First-principles data

Cs2Mg2Te3 (#12) by a fit to the RPA's screening (on r2SCAN's bands) => inverse range of the dielectric screening 1.10 Å⁻¹
iron distannide (#70) by r2SCAN => incompressibility 77 GPa
Pb2V3O9 (Cc), (010) surface by r2SCAN+U => ΔE_ads(H2O) at a metal/metalloid cation site -0.93 eV, ΔE_ads(NH3) at a metal/metalloid cation site -0.88 eV, ΔΔE_ads(H2O − NH3) at a metal/metalloid ion site -0.04 eV
niobium hemicarbide (#164), (01-11)-oriented surface by r2SCAN+rVV10 => work function φ 4.42 eV
La3TeS2 (#164) by r2SCAN => elastic shear modulus 36 GPa, Young's modulus E 93 GPa
beryllium aluminium oxide (#62), (100)-oriented surface by r2SCAN+rVV10 => surface energy σ 2.44 J/m2
LaMg4Cu (P-62m) by r2SCAN => enthalpy of formation -0.13 eV per atom
Hf10In3Sb3 (Fmm2) by r2SCAN+rVV10 => volume 21.4 Å^3/atom
AgZn3GaS5 (#1), substitutional antimony on the sulfur site (Sb_{S}) by the study of a defect (r2SCAN, against HSE06's band edges) => ΔEf of the defect at midgap under optimal growth conditions for its formation 1.94 eV
TiGeSi (C2/c), (130) surface by LDA => surface energy σ 1.81 J/m2
Co10AlB3 (Fm-3m) by r2SCAN => maximum atomic magnetic moment μ_max 1.73 Bohr magnetons, magnetisation μ0M 1.06 T, magnitude of the spin polarization at the Fermi level 68 %, E(lowest non-FM order) − E(FM) 65 meV per magnetic atom
La2CuS4 (#14) by DD-RSH-CAM with spin-orbit coupling => calculated band gap Eg 2.77 eV
MgS (F-43m) by EOM-CCSD => average transition energy of the F-center absorption band at the EOM-CCSD level 3.24 eV, EOM-CCSD energy of the lowest component of the F-centre absorption band 3.236 eV, F-center band splitting (EOM-CCSD) 0.00 eV
tetragonal Ru2Ge3, (112)-oriented surface by PET-MAD => MLIP molecular adsorption energy of H2S (MLIP-relaxed structures) -1.43 eV
AgBiCl4 (#13) by r2SCAN, harmonic => r2SCAN frequency of the lowest optical mode at Γ (negative values denote imaginary frequencies) 37 cm-1, r2SCAN frequency of the highest-lying Γ phonon before the LO-TO correction 270 cm-1, DFT (r2SCAN) frequency of the lowest-lying period-doubling lattice mode (imaginary taken as negative) 22 cm-1, frequency of the leading phonon instability in r²SCAN (negative, 0 if no mode is unstable) 0 cm-1, phonon cutoff frequency from r2SCAN 276 cm-1, average phonon frequency ⟨ω⟩ calculated with r2SCAN 114 cm-1
Y2PS (#141) by r2SCAN+rVV10 => volume 21.8 Å^3/atom
Ba3InN (#12), (100)-oriented surface by r2SCAN => surface energy σ 0.33 J/m2
TiTa2B2 (#127), (201)-oriented surface by r2SCAN => work function φ 4.29 eV
ErNi4In (#216) by r2SCAN (remark: 4f moments left out) => net magnetic moment μ 0.00 μ_B/atom
lead monosulfide (#63) by an optimally tuned hybrid (PBE-based) => tuned amount of Fock exchange in the short range 22.9 %, quadratic spread of the Wannier function used to tune the functional 4.05 Å²
ordered AgIn0.5Ga0.5Te2 (#82) by HSE06 => calculated band gap Eg 1.13 eV [experimental value: AgIn0.5Ga0.5Te2 (alloy, I-42d): band gap = 1.12 eV (film, 295 K, optical absorption edge)]
YMgGa (P-62m), (20-21) surface by r2SCAN+rVV10 => surface energy σ 1.40 J/m2
BiCd4O(BO3)3 (#8), (20-1)-oriented surface by HSE06, as a correction to r2SCAN => depth of the HSE06 conduction band minimum below the vacuum level 2.74 eV, E_vac − E_VBM (HSE06) 6.30 eV
SrLa4Pt4 (I4/m) by r2SCAN => ρ_calc 8.54 g/cc, cohesive energy Ec 5.57 eV per atom, Fermi-level density of states 0.64 per eV per atom
V5AlC2 (#71) by r2SCAN => volume 11.4 Å^3/atom
HfMn6Si6 (#191) by r2SCAN => maximum atomic magnetic moment μ_max 2.19 Bohr magnetons, magnetisation μ0M 0.00 T, magnitude of the spin polarization at the Fermi level 0.00 %, E(lowest non-FM order) − E(FM) -26 meV per magnetic atom
YNi2Si (#62) by r2SCAN => volume 15.0 Å^3/atom
YCu6In6 (#71), (011)-oriented surface by r2SCAN => surface energy σ 1.04 J/m2
GdZnAl (P63/mmc) by r2SCAN+rVV10 => maximum atomic magnetic moment μ_max 7.26 Bohr magnetons, magnetisation μ0M 1.42 T, magnitude of the spin polarization at the Fermi level 2 %, E(lowest non-FM order) − E(FM) 33 meV per magnetic atom
orthorhombic MnCoSi by r2SCAN => volume 12.0 Å^3/atom [experimental value: volume = 12.34 Å³/atom (diffraction)]
Bi6WO12 (R-3) by r2SCAN => ρ_calc 9.19 g/cc, decomposition energy (negative if stable) 12 meV per atom, cohesive energy Ec 4.45 eV per atom
MgRh2In (Fm-3m), (110) surface by r2SCAN => work function φ 4.41 eV